Calculated properties

MACE-MPA-0 (machine-learned potential) predicts that HfNbN2 (P-6m2) has a volume of 11.4 Å³ per atom.
DFT-PBEsol predicts that HfSi4CGe4 (R3m) has a volume of 19.6 Å³ per atom.
DFT-PBEsol gives BaSrHf2O6 (P4/mmm) (-0.8% (110) biaxial strain) a volume of 13.9 Å³ per atom.
DFT-PBEsol gives AgAsO2 (P4mm) (1.5 GPa) (remark: doubtful) a density of states within about 0.2 eV of the Fermi level of 0.102 states/eV per atom.
WC gives FeAg (R-3m) (+0.8% (10-10) biaxial strain) a theoretical band gap of 0.00 eV.
revTPSS gives TiWN (P3m1) a density of states within about 0.2 eV of the Fermi level of 0.411 states/eV per atom and a mean Fermi velocity of 5.342 10⁵ m/s.
DFT-PBE predicts that WMo2AlN4 (Cm) (+2.25% biaxial strain in the (001) plane) has a longest distance from Mo to its first shell of neighbours of 2.141 Å and a strain normal to the (001) plane of -1.406 %.
PBE+U predicts that Cu5FeO4 (Aea2) has a formation energy of -0.71 eV per atom.
DFT-HSE06 predicts that silicon has a theoretical band gap of 1.18 eV. Experiment gives Si (Fd-3m) a band gap of 1.12 eV (adamantine, 300 K).
DFT-PBE predicts that Cs2MnNiI6 (P-3m1) has a theoretical band gap of 0.57 eV.
LDA (VWN) gives PdAuAgIn (F-43m) (+0.75% (111) biaxial strain) a theoretical band gap of 0.00 eV.
DFT-PBEsol predicts that WTa7 (P2/m) has a density of states within about 0.2 eV of the Fermi level of 1.139 states/eV per atom.
DFT-PBEsol gives In5Cl9 (R-3c) (at 3 GPa) a mean electron effective mass of 0.54 electron masses.
DFT-PBEsol gives ordered Si0.25Ge0.75O2 (C2) (-2% uniaxial strain parallel to [010]) a mean electron effective mass of 0.49 electron masses.
PBE+U gives EuY2Ni (Pnma) a lattice constant a of 7.102 Å, a lattice constant b of 9.785 Å and a lattice constant c of 6.510 Å.
rev-vdW-DF2 gives an atomically thin sheet of GeSb2Se4 (both in-plane lattice constants changed by -0.8%) a theoretical band gap of 0.16 eV.
DFT-PBE gives LuNi4P2 (P42/mnm) a net magnetic moment of 0.00 μB per atom.
DFT-PBE predicts that Ga3Al3As5Bi (P3m1) has a formation energy of -0.29 eV per atom.
DFT-PBEsol predicts that Pt3PdGe2Si2 (Pm) (+2% (001) biaxial strain) has a theoretical band gap of 0.00 eV.
PET-OMat-S (machine-learned potential) predicts that PbHgSSe (P3m1) has a formation energy of -0.27 eV per atom.
GW (G0W0 from PBE) predicts that Na2KAlF6 (Fm-3m) has a theoretical band gap of 9.40 eV.
PBE+U gives lithium manganese(III) oxide (P2/c) (2 GPa) a largest spin moment on one atom of 3.724 μB. Measurements on LiMnO2 (Pmmn) at ambient pressure find an ordered moment of 3.69 μB (for Mn, 11 K, neutron powder diffraction).
DFT (LDA) predicts that wurtzite boron phosphide (7.5 GPa) (remark: without LO-TO splitting) has a highest zone-center phonon frequency of 850 cm⁻¹. In experiments on BP (zinc blende, F-43m) at ambient pressure, the highest zone-centre phonon is 794 cm⁻¹ (300 K, Raman scattering).
B3LYP gives spinel tin(IV) nitride (Fd-3m) a theoretical band gap of 2.00 eV. As measured, it has a band gap of 1.6 eV (powder, soft X-ray absorption and emission spectroscopy).